Calculated properties

Calculations on C11H11IN2O2 (P-1) with r2SCAN+rVV10 yield a calculated smallest valence-to-conduction band separation at the same k-point of 2.05 eV and a calculated SOC-corrected band gap of 1.99 eV. Calculations on RaIF (P4/nmm) with HSE06 yield a calculated smallest valence-to-conduction band separation at the same k-point of 5.20 eV, a calculated SOC-corrected band gap of 4.79 eV and a calculated SOC-corrected minimum direct gap of 4.79 eV. With r2SCAN+rVV10, we obtain for potassium hexabromoniobate(IV) (P21/c) a calculated smallest valence-to-conduction band separation at the same k-point of 0.49 eV. With HSE06, we obtain for CsBaPSe4 (P21/m) a calculated smallest valence-to-conduction band separation at the same k-point of 2.33 eV and a calculated SOC-corrected band gap of 2.33 eV. Calculations on Ba7Ti2Nb4O21 (R-3m) with HSE06 yield a calculated smallest valence-to-conduction band separation at the same k-point of 4.03 eV and a calculated SOC-corrected band gap of 4.01 eV. Calculations on Na2GeS3 (P21/c) with r2SCAN yield a calculated smallest valence-to-conduction band separation at the same k-point of 3.05 eV. With HSE06, we obtain for SrNpBr6 (C2/m) a calculated smallest valence-to-conduction band separation at the same k-point of 2.96 eV. With HSE06, we obtain for Cd2GeSe4 (I-4) a calculated smallest valence-to-conduction band separation at the same k-point of 1.91 eV, a calculated SOC-corrected band gap of 1.78 eV and a calculated SOC-corrected minimum direct gap of 1.78 eV. Measurements on BaHfN2 (P4/nmm) find a smallest direct gap of 2.18 eV (298 K, diffuse reflectance) and a band gap of 2.17 eV (polycrystal, optical absorption edge). Calculations on BaHfN2 (I-42d) with r2SCAN yield a calculated smallest valence-to-conduction band separation at the same k-point of 2.68 eV and a calculated SOC-corrected band gap of 2.59 eV. As measured, SrZnO2 (Pnma) has a band gap of 3.95 eV (nanostructure, optical absorption edge). Calculations on strontium zinc oxide (Pnma) with HSE06 yield a calculated smallest valence-to-conduction band separation at the same k-point of 3.85 eV and a calculated SOC-corrected band gap of 3.85 eV. With HSE06, we obtain for RbSm2Ag3Se5 (Cmcm) (remark: 4f levels left out) a calculated smallest valence-to-conduction band separation at the same k-point of 1.99 eV. With GW (G0W0 from r2SCAN), we obtain for Ti2GeO6 (Ibam) a calculated smallest valence-to-conduction band separation at the same k-point of 6.69 eV, a QP weight at the VBM of 0.75, a Z_CBM of 0.75, a calculated SOC-corrected band gap of 6.68 eV and a calculated SOC-corrected minimum direct gap of 6.68 eV. With HSE06, we obtain for PbScO2F (P4mm) a calculated smallest valence-to-conduction band separation at the same k-point of 3.84 eV, a calculated SOC-corrected band gap of 3.38 eV and a calculated SOC-corrected minimum direct gap of 3.55 eV. With HSE06, we obtain for Ba2CaO3 (P-3m1) a calculated smallest valence-to-conduction band separation at the same k-point of 3.80 eV and a calculated SOC-corrected band gap of 3.64 eV. With HSE06, we obtain for Li2Mn3O7 (P-1) a calculated smallest valence-to-conduction band separation at the same k-point of 3.46 eV. Experimentally, CdAs2 (I4122) has a band gap of 1.0 eV (tetragonal). Calculations on cadmium diarsenide (I4122) with GW (G0W0 from r2SCAN) yield a calculated smallest valence-to-conduction band separation at the same k-point of 1.41 eV, a QP weight at the VBM of 0.77, a Z_CBM of 0.79, a calculated SOC-corrected band gap of 0.82 eV and a calculated SOC-corrected minimum direct gap of 1.41 eV. Calculations on potassium tetrachlorogallate (Pnna) with HSE06 yield a calculated smallest valence-to-conduction band separation at the same k-point of 5.95 eV and a calculated SOC-corrected band gap of 5.95 eV. With HSE06, we obtain for BiGa2S4 (P4/nnc) a calculated smallest valence-to-conduction band separation at the same k-point of 3.44 eV, a calculated SOC-corrected band gap of 2.40 eV and a calculated SOC-corrected minimum direct gap of 2.61 eV. Calculations on Na5MnI8 (Cmmm) with HSE06 yield a calculated smallest valence-to-conduction band separation at the same k-point of 0.58 eV. Calculations on CsTbS2 (P63/mmc) with r2SCAN+rVV10 (remark: 4f levels left out) yield a calculated smallest valence-to-conduction band separation at the same k-point of 3.05 eV. With HSE06, we obtain for Ba4GeSeBr2 (P2/m) a calculated smallest valence-to-conduction band separation at the same k-point of 0.22 eV, a calculated SOC-corrected band gap of 0.21 eV and a calculated SOC-corrected minimum direct gap of 0.21 eV. With r2SCAN+U, we obtain for TlAg2UCl8 (P-1) a calculated smallest valence-to-conduction band separation at the same k-point of 0.65 eV and a calculated SOC-corrected band gap of 0.47 eV. Calculations on barium hexafluorostannate (Cmme) with HSE06 yield a calculated smallest valence-to-conduction band separation at the same k-point of 6.95 eV, a calculated SOC-corrected band gap of 6.89 eV and a calculated SOC-corrected minimum direct gap of 6.93 eV. Calculations on PbSbSe2F (P4/nmm) with HSE06 yield a calculated smallest valence-to-conduction band separation at the same k-point of 0.38 eV, a calculated SOC-corrected band gap of 0.21 eV and a calculated SOC-corrected minimum direct gap of 0.21 eV.